DFT results

compound & symmetry & system & functional & remark & result & experiment \\
\hline
CsGeBr2I & #6 & neutral I vacancy defect (Vac_{I}), 30-atom host supercell, chemical potentials taken from the elemental phases & PBE & doubtful: it includes the strain energy of another functional's geometry & energy of formation 2.01 eV & - \\
ordered WSe0.5Te1.5 & #12 & - & LDA & doubtful: it includes the strain energy of another functional's geometry & ΔHf -0.11 eV/atom & - \\
Ti2MoWC2N2 & #6 & - & PBE & - & average DOS within approximately ±0.4 eV of the Fermi level 0.329 states/eV per atom; degree of spin polarisation around EF -2.26 %; largest on-site spin moment 0.573 Bohr magnetons; enthalpy of mixing ΔH_mix from the P3m1 end members TiWCN and TiMoCN -0.944 meV atom⁻¹ & - \\
RbInTe2(101) surface & #140 & 5.6 Å thin film & HSE06@PBE & - & calculated minimum direct band gap 2.788 eV & - \\
PdNiGe2 & P21/m & (010) surface, 3.6 Å film & PBE & - & electron work function 4.60 eV & - \\
HfSiC2 & #186 & - & PBE & - & ΔHf -0.06 eV/atom & - \\
In2S3 & #44 & - & PET-OMAD-S (machine-learned potential) & - & atomic volume 25.7 Å³/atom & In2S3 (R-3c): volume = 21.83 Å³/atom (diffraction) \\
MoAu & #166 & - & PBE & - & c-axis resistivity scaling figure of merit (ρ0λ) 5.040 10⁻¹⁶ Ω m²; mixing energy relative to Mo and Au in the Im-3m structure 574.2 meV atom⁻¹ & - \\
CoSi2 & #166 & Pt-for-Co substitution (Pt_{Co}), biaxial ε∥ = -1% on (111), doping level 1/8 & LDA (VWN) & - & average DOS within approximately ±0.4 eV of the Fermi level 0.314 states/eV per atom & - \\
InGa3PAs3 & #6 & Te-for-As substitution (Te_{As}) (next to 2 Ga and 2 In), site fraction 1/12 & PBE+D3 & doubtful: it includes the strain energy of another functional's geometry & ΔE_sub 0.78 eV & - \\
Si2CGe & R3m & (11-20) surface, 6.7 Å film & PBEsol & - & average nearest-neighbour interatomic distance 2.006 Å; separation of the film's two opposite outermost atomic planes 6.709 Å; shortest interatomic contact 1.832 Å & - \\
AgCd(11-20) surface & #187 & 7.5 Å thin film & PBE & - & electron work function 4.06 eV & - \\